Simulation summary

[DFT (r2SCAN)] C15 ZrZn2: volume = 16.5 Å³/atom; vs experimental value: volume = 16.86 Å³/atom (diffraction)
[DFT (r2SCAN)] elemental ruthenium, biaxially strained by +1.5% in the (10-10) plane: volume = 13.8 Å³/atom; vs experimental value: unstrained Ru (P63/mmc): volume = 13.57 Å³/atom (diffraction)
[DFT (PBE)] Ag-Cd-Pb compound Ag2CdPb [#25]: volume = 22.3 Å³/atom
[DFT (PBE)] Cu2MgSnS4 [P-3m1], at 4 GPa: volume = 21.3 Å³/atom
[RPBE] lutetium scandium nitride LuScN2 [#123]: volume = 12.8 Å³/atom
[DFT (PBEsol)] SnGeSb2Te5 [#1], P1-ordered, unlike-pair fraction 44%: volume = 30.9 Å³/atom
[PBE+U] gadolinium ruthenium nickel boride Gd2RuNi2B6 [#65]: volume = 11.1 Å³/atom
[r2SCAN+D3(BJ)] In4Te2SeS [P3m1]: volume = 31.9 Å³/atom
[rev-vdW-DF2] InB2N3 [#194]: volume = 13.1 Å³/atom
[DFT (PBE)] ordered Zn0.5Cd0.5O [#8], biaxially strained by -2% in the (010) plane: volume = 14.2 Å³/atom
[PET-OMAD-S (machine-learned potential)] KAgBrI [#160], under 1.5 GPa pressure: volume = 29.3 Å³/atom
[DFT (PBEsol)] Ce-Zn compound CeZn5 [#191], biaxially strained by -1.2% in the (11-20) plane: volume = 16.5 Å³/atom; vs experimental value: unstrained CeZn5 (P6/mmm): volume = 18.21 Å³/atom (diffraction)
[DFT (PBEsol)] ordered Hf0.5Zr0.25Ti0.25O2 [#6], biaxially strained by -2.4% in the (001) plane: volume = 10.7 Å³/atom
[BLYP] MgCo3O4 [P3m1] (remark: not the ground state): volume = 12.3 Å³/atom
[DFT (PBE)] Zr-Sc compound Zr3Sc [#221]: volume = 23.3 Å³/atom
[EAM (force field)] Fe-Pt-Ni compound FePt2Ni [#123]: volume = 12.7 Å³/atom
[DFT (PBEsol)] palladium monosilicide [#198]: volume = 14.1 Å³/atom; vs experimental value: PdSi (Pnma): volume = 14.65 Å³/atom (diffraction)
[PET-OMAD-S (machine-learned potential)] cesium tribromocuprate(II) [#20], biaxially strained by -1% in the (010) plane: volume = 28.9 Å³/atom; vs experimental value: unstrained CsCuBr3 (C2221): volume = 30.98 Å³/atom (diffraction)
[DFT (PBE)] NiAsSe [#198], under 8 GPa pressure: volume = 15.8 Å³/atom; vs experimental value: NiAsSe (P213) at ambient pressure: volume = 16.66 Å³/atom (diffraction)
[rVV10] tin mercury titanium telluride SnHgTiTe4 [#160]: volume = 31.1 Å³/atom
[PET-MAD-S 1.6 (machine-learned potential)] Mg [Im-3m]: volume = 22.5 Å³/atom; vs experimental value: Mg (P63/mmc): volume = 23.79 Å³/atom (diffraction)
[DFT (PBEsol)] Cr-Fe-Cu-In compound CrFeCuIn [#99] (remark: not the ground state): volume = 14.0 Å³/atom
[DFT-LDA] MgGeO3 [R3m]: volume = 11.6 Å³/atom; vs experimental value: MgGeO3 (C2/c): volume = 10.88 Å³/atom (293 K, diffraction)
[MACE-MPA-0 (machine-learned potential)] silicon(IV) sulfide [#136] (remark: doubtful: it relaxed to a cell whose proportions differ from the given one's by over 8%): volume = 18.9 Å³/atom; vs experimental value: SiS2 (I-42d): volume = 21.34 Å³/atom (diffraction)